compound, space group, experiment, functional, remark, result
BaS₂, "Immm, no. 71", "BaS2 (C2/c): highest zone-centre phonon = 474 cm⁻¹ (nanostructure, Raman)", DFT-r2SCAN, without LO-TO splitting, top zone-centre optical mode 487 cm^-1
Nb5Mo3, Cmmm, -, DFT-r2SCAN, -, density of states N(E) averaged over approximately EF ± 0.2 eV 0.811 states/eV per atom